Compound; Symmetry; Method; Formation enthalpy [eV/atom]; measured
Ba3 Lu2 O6; P4₂/ncm, no. 138; r²SCAN; -3.27; -
Li5 O5 Ta1; C2/m, no. 12; r2SCAN+rVV10; -2.56; -
Cu6 Nb1 Se8 Ta1; P4̄m2, no. 115; r²SCAN; -0.60; -
Ag2 Cu1 Sb1 Te4; I4̄2m, no. 121; HSEsol; -0.08; -
As1 La1 P4; P2₁/m, no. 11; HSE; -0.66; -
B1 Ba1 K1 O8 P2; Cc, no. 9; r²SCAN; -2.75; -
Cu3 Ga1 S4; I4̄2m, no. 121; r²SCAN; -0.51; -
Bi3 S6 Sc1; P2₁/m, no. 11; r²SCAN; -0.82; -
CdNb2O6; Pbcn; HSE; -2.40; -
Ge2 Ni2 Pu1; I4/mmm, no. 139; r²SCAN; -0.58; -
Mg(N₃)₂ (magnesium diazide); Fddd, no. 70; HSE; 0.18; -
Th6Sn2As; P-62m; r²SCAN; -0.57; -
Os1 Ti5; C2/m, no. 12; r²SCAN; -0.29; -
BaCu2As4; Fddd; r²SCAN; -0.48; -
Ag1 Ga1 Te3 Zn1; I4̄2d, no. 122; r2SCAN+rVV10; -0.37; -
monoclinic gallium sesquioxide; -; r2SCAN0; -2.15; formation enthalpy = -1089 kJ/mol (298 K, Kubaschewski thermochemical tables)